Simulation summary

At the r²SCAN level, MgTi₂Si₂ in P4/mbm shows a cell volume per atom of 15.8 Å3/atom.

According to r²SCAN, MoCo₂B₄ in Immm has a cell volume per atom of 8.1 Å3/atom. Measurements on it find a volume of 8.34 Å³/atom (diffraction).

According to HSEsol, Ba4Nb2O9 in P321 has a cell volume per atom of 16.7 Å3/atom.

According to PBE0, Ba8Sr23ZrO32 in P4/mmm has a cell volume per atom of 18.0 Å3/atom.